We ran r2SCAN meta-GGA on RbAuSeS2 in C2/c and found that its hole mass (harmonic mean over directions) is 1.355 m_e. We ran MS-B86bl on L12 HfIr3 and found that its theoretical band gap is 0.00 eV. When Nb6CN2 in P-31m is calculated with DFT (PBEsol), the transverse speed of sound in a polycrystal is 3.940 km/s and the elastic Debye temperature is 551.7 K. We ran SevenNet-0 (machine-learned potential) on Lu2BiAsO8 in C2 and found that its shear modulus (Hill average) is 26.45 GPa, its Young's modulus (Hill average) is 74.50 GPa, its Poisson's ratio (Hill average) is 0.408, its longitudinal speed of sound in a polycrystal is 4.476 km/s, its transverse speed of sound in a polycrystal is 1.764 km/s and its elastic Debye temperature is 257.2 K. We ran AFQMC on Al2TeSe4 in I4/m and found that its cohesive energy is 3.574 eV/atom. When Hf3Au2 in I4/mmm is calculated with r²SCAN+SOC, the formation energy is -0.43 eV/atom. We ran DFT (PBEsol) on YAuO2 in P6_3/mmc and found that its lowest optical phonon at the zone centre (negative if imaginary) is 23.74 cm⁻¹, its mean electronic relative permittivity is 5.696, its long-wavelength refractive index (mean over directions) is 2.387 and its birefringence (extraordinary less ordinary index) is -0.137. When Na2CsNbO4 in I-42m is calculated with HISS, the lowest optical phonon at the zone centre (negative if imaginary) is 95.70 cm⁻¹. When Sc2AuGa3 in P3m1 is calculated with r²SCAN+SOC, the formation energy is -0.76 eV/atom. When titanium aluminide (TiAl) in P-6m2 is calculated with DFT (PBEsol) (remark: without LO-TO splitting), the highest zone-center phonon frequency is 345 cm-1. When Rb2PtSe2 in Immm (+3.6% biaxial strain in the (100) plane, other dimensions held) is calculated with r2SCAN meta-GGA, the static dielectric constant is 9.9. We ran SevenNet-0 (machine-learned potential) on YNi4In in F-43m and found that its lowest optical phonon at the zone centre (negative if imaginary) is 101.0 cm⁻¹. When Zn5Se3STe in Cm (under biaxial strain of -1% in the (001) plane) is calculated with HSE06 hybrid DFT, the theoretical band gap is 1.96 eV. When Li3SiF7 in Cm is calculated with r2SCAN meta-GGA (remark: doubtful: it includes the strain energy of another functional's geometry), the formation energy is -3.27 eV/atom. We ran HSE06 hybrid DFT on YLaCu in Cmcm (remark: without LO-TO splitting) and found that its highest zone-center phonon frequency is 134 cm-1. We ran HSE06+D3 on TiAs2S6 in R3 (under biaxial strain of +1.5% in the (0001) plane) and found that its lowest optical phonon at the zone centre (negative if imaginary) is 96.17 cm⁻¹. When HgS in P42/mnm is calculated with DFT (PBEsol), the volume is 26.7 Å³/atom. Measurements on HgS (F-43m) find a volume of 25.05 Å³/atom (diffraction). We ran MS0 on RbOsF6 in R-3 and found that its volume is 16.2 Å³/atom. When BiN2F5 in Immm (cell parameters taken from SbN2F5) is calculated with rVV10 (remark: without LO-TO splitting), the highest zone-center phonon frequency is 2322 cm-1. When Fr2KH3 in I4/mmm is calculated with r2SCAN meta-GGA, the hole mass (harmonic mean over directions) is 0.763 m_e. We ran AM05 on BaIr in R-3m (at p = 8 GPa) and found that its volume is 24.6 Å³/atom. We ran r2SCAN meta-GGA on Ge3Si in Pmma (under biaxial strain of -3% in the (010) plane) (remark: doubtful: the gap is so narrow that the bands may be crossed or inverted) and found that its theoretical smallest direct gap is 0.248 eV. When MgSnBi2 in I-42d is calculated with HSE06 hybrid DFT, the theoretical band gap is 0.00 eV. We ran r2SCAN meta-GGA on Mo3WO12 in P1 and found that its shear modulus (Hill average) is 40.26 GPa, its Young's modulus (Hill average) is 89.92 GPa, its highest zone-centre vibration of the computed cell is 1038 cm⁻¹, its energy of mixing from WO3 and MoO3 in the P21/c structure is 2.807 meV/atom, its Poisson's ratio (Hill average) is 0.117 and its longitudinal speed of sound in a polycrystal is 4.218 km/s. We ran r²SCAN+D3(BJ) on GeN in Pnnm and found that its formation energy is -0.07 eV/atom. We ran HSE06 hybrid DFT on Sr6HfO8 in Fm-3m and found that its density is 5.328 g/cm³, its mean distance to the nearest neighbour is 2.341 Å, its lattice constant a is 10.12 Å and its mean distance from the Sr site to its 6 nearest neighbours is 2.552 Å. We ran MACE-MPA-0 (machine-learned potential) on Zn2Hf2S5O in P1 (remark: doubtful) and found that its energy of mixing from ZnHfO3 and ZnHfS3 in the R3c structure is -15.31 meV/atom. We ran HSE06 hybrid DFT on RbCdPBr3Cl3 in P1 and found that its theoretical smallest direct gap is 3.699 eV. When P4O2S2TeSe in Cm is calculated with rVV10 (remark: without LO-TO splitting), the highest zone-center phonon frequency is 727 cm-1. When Y2ScCu2AgO6 in C2 is calculated with r2SCAN meta-GGA (remark: doubtful), the hole mass (harmonic mean over directions) is 4.191 m_e. We ran DFT (PBEsol) on Ag2HgSnS4 in I-42m and found that its formation energy is -0.25 eV/atom. We ran r2SCAN meta-GGA on ScHfAg4 in P4/mmm and found that its formation energy is -0.15 eV/atom.